Task: estimate the rigid-ion Morse (force field) result for ZrMnSc2O6 [No. 146].
Answer: volume 12.1 Å³ per atom

Task: estimate the MACE-MPA-0 (machine-learned potential) result for Sn3Pd2Ni6Sb [No. 25].
Answer: volume 16.6 Å³ per atom

Task: estimate the PBEsol result for LiSeAsS [No. 8] ((100) biaxial strain, ε = +1%).
Answer: onset of strong absorption (10 per μm) 0.621 eV, reflectance at 589 nm 50.94 %, refractive index at 589 nm 2.523, extinction coefficient at 589 nm 2.856, refractive index at 193 nm 2.064 and extinction coefficient at 193 nm 1.782

Task: estimate the PBEsol result for TiCa2O4 [No. 91].
Answer: formation energy -3.17 eV per atom

Q: What does RS-DDH give for NaIBr6 [P-1]?
A: The calculated smallest direct gap is 2.808 eV.

Q: What does sX-LDA give for AgNCO [No. 8] (remark: doubtful: it includes the strain energy of another functional's geometry)?
A: The energy relative to the Cmcm order is 34.87 meV/atom.

Q: What does Hartree-Fock give for SnBr2 [P-3m1]?
A: The calculated smallest direct gap is 8.137 eV.
Experimentally, SnBr2 (Pnma) has a band gap of 3.5 eV (single crystal, 300 K, optical absorption).

Task: estimate the HLE17 result for BeGa2Te4 [I-4] (+1% biaxial strain in the (001) plane) (remark: doubtful).
Answer: mean electron effective mass 0.32 electron masses

Task: estimate the MGGAC result for Li2UF8 [I4/mmm].
Answer: hole mass (harmonic mean over directions) 3.083 m_e

Q: What does PBEsol give for Ga2Au2Co [No. 156]?
A: The density of states within about 0.2 eV of the Fermi level is 0.688 states/eV per atom, the spin polarisation near the Fermi level is -33.51 %, the shear modulus (Hill average) is 26.36 GPa, the Young's modulus (Hill average) is 74.17 GPa, the elastic constant C11 is 165.4 GPa and the elastic constant C12 is 113.4 GPa.

Task: estimate the MACE-MPA-0 (machine-learned potential) result for PdPb2O3 [No. 71] (remark: without LO-TO splitting).
Answer: highest zone-center phonon frequency 497 cm⁻¹

Q: What does PET-MAD-S 1.6 (machine-learned potential) give for Pb2HgSeTe2 [Imm2]?
A: The formation energy is -0.38 eV per atom.

Task: estimate the PBEsol result for Ni8Fe2Mn [No. 12].
Answer: formation energy -0.05 eV per atom

Task: estimate the SevenNet-l3i5 (machine-learned potential) result for wurtzite-stannite SnZnCu2S4 ((010) biaxial strain, ε = +2.4%).
Answer: energy relative to the unstrained cell 7.631 meV/atom and mean in-plane stress, positive in tension 2.470 GPa

Task: estimate the r2SCAN+rVV10 result for Mo2TiWSe8 [No. 44].
Answer: volume 21.0 Å³ per atom

Task: estimate the LDA result for NiAu7 [No. 139].
Answer: density of states within about 0.2 eV of the Fermi level 0.431 states/eV per atom